At the r²SCAN level, a substitutional silicon impurity at the arsenic site (Si(As)) in triclinic AlAsCa₂Ge (space group P1̄) (1/6 substitution) shows an a-axis length of 4.246 angstrom, a lattice parameter b of 6.634 angstrom, a cell parameter along the c axis of 8.780 angstrom, an average nearest-neighbor distance at the doped site of 2.474 angstrom and a change in average atomic volume of 0.390 %.

According to GGA-PBEsol, tetragonal Ba₂Cu₂NbNdO₈ (space group P4/mmm) has an a-axis length of 3.934 angstrom and a cell parameter along the c axis of 11.78 angstrom.

According to GGA-PBEsol, a substitutional boron impurity at the carbon site (B(C)) in trigonal Ag₃C₆FeN₆ (space group P3̄1m) (1/12 substitution) has an a-axis length of 6.867 angstrom, a cell parameter along the c axis of 7.133 angstrom, an average nearest-neighbor distance at the doped site of 1.288 angstrom and a change in average atomic volume of 1.068 %.

At the r²SCAN level, Zr3Pt3ZnAl2 (space group Amm2) shows an a-axis length of 3.635 angstrom, a lattice parameter b of 12.21 angstrom, a cell parameter along the c axis of 7.152 angstrom, a density of 10.23 g/cm³, an average nearest-neighbor distance of 2.672 angstrom and a minimum interatomic distance of 2.544 angstrom.

At the r²SCAN level, hexagonal N₂SiTi₃ (space group P6₃/mmc) shows an a-axis length of 2.971 angstrom and a cell parameter along the c axis of 17.75 angstrom.

At the r²SCAN level, a substitutional carbon impurity at the boron site (C(B)) in orthorhombic BNi₂Pd (space group Cmcm) (1/6 substitution) shows an a-axis length of 2.906 angstrom, a lattice parameter b of 8.424 angstrom, a cell parameter along the c axis of 6.758 angstrom, an average bond length at the dopant site (9 nearest neighbors) of 2.255 angstrom and a change in average atomic volume of 0.771 %.

At the r²SCAN level, tetragonal NbSe₈Ta (space group P422) shows an a-axis length of 5.961 angstrom, a cell parameter along the c axis of 6.447 angstrom, a density of 6.564 g/cm³, an average nearest-neighbor distance of 2.566 angstrom and a minimum interatomic distance of 2.537 angstrom.

At the r²SCAN+D3(BJ) level, a substitutional tellurium impurity at the sulfur site (Te(S)) (site 2 of 2) in orthorhombic SSeZr (space group Pmn2₁) (12.5% Te-doped) shows an a-axis length of 3.754 angstrom, a lattice parameter b of 6.495 angstrom, a cell parameter along the c axis of 12.43 angstrom, an average bond length at the dopant site (3 nearest neighbors) of 2.890 angstrom and a change in average atomic volume of 2.816 %.

According to r²SCAN, a substitutional aluminum impurity at the tantalum site (Al(Ta)) in L12 Co₃Ta (1/8 substitution) has an a-axis length of 3.589 angstrom, an average bond length at the dopant site (12 nearest neighbors) of 2.515 angstrom and a change in average atomic volume of -0.934 %.

According to r²SCAN, rhombohedral Hf₂MgRh₄Zn (space group R3̄m) has an a-axis length of 4.432 angstrom and a cell parameter along the c axis of 21.72 angstrom.

According to GGA-PBEsol, trigonal S₆Ti₂W (space group P3̄1m) has an a-axis length of 5.946 angstrom, a cell parameter along the c axis of 5.295 angstrom, a density of 4.833 g/cm³, an average nearest-neighbor distance of 2.373 angstrom and a mean bond length at the Ti site for 6-fold coordination of 2.401 angstrom.

At the r²SCAN+rVV10 level, monoclinic Se₄TiZr (space group P2/m) shows an a-axis length of 6.112 angstrom, a lattice parameter b of 3.674 angstrom, a cell parameter along the c axis of 6.367 angstrom and a ∠(a, c) of the conventional cell of 90.04 °.

At the r²SCAN+rVV10 level, PtTeCl2 (space group P21/m) shows an a-axis length of 7.485 angstrom, a lattice parameter b of 3.711 angstrom and a cell parameter along the c axis of 7.849 angstrom.

According to r²SCAN, KAg2PSe4 (space group I-42m) has an a-axis length of 6.969 angstrom and a cell parameter along the c axis of 8.591 angstrom.

At the GGA-PBEsol level, a substitutional bismuth impurity at the magnesium site (Bi(Mg)) in rhombohedral In₃Mg₂S₈Ti (space group R3̄m) (1/4 substitution) shows an a-axis length of 7.638 angstrom, a cell parameter along the c axis of 18.57 angstrom, an average bond length at the dopant site (4 nearest neighbors) of 2.645 angstrom and a change in average atomic volume of 3.409 %.

According to HSE, trigonal Br₆CaCsIn (space group P312) has an a-axis length of 7.318 angstrom and a cell parameter along the c axis of 8.107 angstrom.

At the r²SCAN level, a substitutional sulfur impurity at the bismuth site (S(Bi)) in hexagonal BiK₃ (space group P6₃/mmc) (1/6 substitution) shows an a-axis length of 6.140 angstrom, a cell parameter along the c axis of 10.91 angstrom, an average bond length at the dopant site (11 nearest neighbors) of 3.829 angstrom and a change in average atomic volume of -1.421 %.

At the r²SCAN level, orthorhombic O₄TiW (space group Pmc2₁) shows an a-axis length of 3.895 angstrom, a lattice parameter b of 9.128 angstrom and a cell parameter along the c axis of 5.461 angstrom.

In experiments on CdKN3O6 (R3), a = 7.589, c = 9.129 Å (diffraction). At the HSE level, rhombohedral CdKN₃O₆ (space group R3) shows an a-axis length of 7.673 angstrom and a cell parameter along the c axis of 9.168 angstrom.

According to GGA-PBEsol, tetragonal BaIr₂Sn₂ (space group I4/mmm) has an a-axis length of 4.434 angstrom, a cell parameter along the c axis of 11.83 angstrom, a density of 10.84 g/cm³, an average nearest-neighbor distance of 2.792 angstrom and a minimum interatomic distance of 2.613 angstrom.

According to r²SCAN, a substitutional tellurium impurity at the cadmium site (Te(Cd)) in monteponite (CdO) (1/16 substitution) has an a-axis length of 4.776 angstrom, an average bond length at the dopant site (6 nearest neighbors) of 2.250 angstrom and a change in average atomic volume of 3.319 %.

At the HSE level, monoclinic FHfS₂Tl (space group P2₁/m) shows an a-axis length of 7.997 angstrom, a lattice parameter b of 3.694 angstrom, a cell parameter along the c axis of 8.630 angstrom, a density of 6.345 g/cm³, an average nearest-neighbor distance of 2.396 angstrom and a ∠(a, c) of the conventional cell of 106.9 °.

At the r²SCAN level, tetragonal Cu₂MgRh (space group P4/mmm) shows an a-axis length of 3.704 angstrom and a cell parameter along the c axis of 3.859 angstrom.

At the r²SCAN level, a substitutional hafnium impurity at the lanthanum site (Hf(La)) in tetragonal AgGaLa₄ (space group P4/mcc) (1/16 substitution) shows an a-axis length of 7.922 angstrom, a cell parameter along the c axis of 5.596 angstrom, an average bond length at the dopant site (11 nearest neighbors) of 3.419 angstrom and a change in average atomic volume of -2.286 %.

According to r²SCAN, a substitutional tungsten impurity at the molybdenum site (W(Mo)) in orthorhombic Hf₂MoZn₂ (space group Cmmm) (1/7 substitution) has an a-axis length of 3.663 angstrom, a lattice parameter b of 14.35 angstrom, a cell parameter along the c axis of 3.368 angstrom, an average bond length at the dopant site (10 nearest neighbors) of 2.903 angstrom and a change in average atomic volume of -0.009 %.

Experiment gives Sc2Te3 (phase not stated) a density of 5.29 g/cm³. At the HSE level, Sc2Te3 (space group Immm) shows an a-axis length of 4.092 angstrom, a lattice parameter b of 5.837 angstrom, a cell parameter along the c axis of 12.79 angstrom, a density of 5.137 g/cm³, an average nearest-neighbor distance of 2.901 angstrom and a minimum interatomic distance of 2.899 angstrom.

At the HSE level, a substitutional nitrogen impurity at the oxygen site (N(O)) (site 2 of 4) in monoclinic Ba₂CoO₇Si₂ (1/28 substitution) shows an a-axis length of 8.437 angstrom, a lattice parameter b of 10.77 angstrom, a cell parameter along the c axis of 8.493 angstrom, an average nearest-neighbor distance at the doped site of 1.707 angstrom and a change in average atomic volume of -0.059 %.

At the r²SCAN level, a substitutional lutetium impurity at the molybdenum site (Lu(Mo)) in orthorhombic MoP₂ (space group Cmc2₁) (1/12 substitution) shows an a-axis length of 3.204 angstrom, a lattice parameter b of 11.27 angstrom, a cell parameter along the c axis of 5.021 angstrom, an average bond length at the dopant site (7 nearest neighbors) of 2.626 angstrom and a change in average atomic volume of 2.398 %.

According to r²SCAN, monoclinic Ag₅La₄Pd₂ (space group P2/m) has an a-axis length of 7.503 angstrom, a lattice parameter b of 3.978 angstrom, a cell parameter along the c axis of 9.236 angstrom, a density of 7.907 g/cm³, an average nearest-neighbor distance of 2.902 angstrom and a ∠(a, c) of the conventional cell of 94.80 °.

According to r²SCAN+D3(BJ), a substitutional cadmium impurity at the selenium site (Cd(Se)) (site 2 of 3) in monoclinic HfSe₃ (space group P2₁/m) (1/24 substitution) has an a-axis length of 5.278 angstrom, a lattice parameter b of 3.729 angstrom, a cell parameter along the c axis of 9.548 angstrom, an average nearest-neighbor distance at the doped site of 2.560 angstrom and a change in average atomic volume of -0.689 %.

According to r²SCAN+D3(BJ), rhombohedral PdPt₃Se₈ (space group R3̄m) has an a-axis length of 7.376 angstrom, a cell parameter along the c axis of 17.09 angstrom, a density of 8.186 g/cm³, an average nearest-neighbor distance of 2.505 angstrom and an average spacing between neighboring layers of 5.698 angstrom.

According to r²SCAN, tetragonal AlHfPt₆ (space group P4/mmm) has an a-axis length of 3.961 angstrom, a cell parameter along the c axis of 7.858 angstrom, a density of 18.54 g/cm³, an average nearest-neighbor distance of 2.771 angstrom and a mean bond length at the Al site for 12-fold coordination of 2.774 angstrom.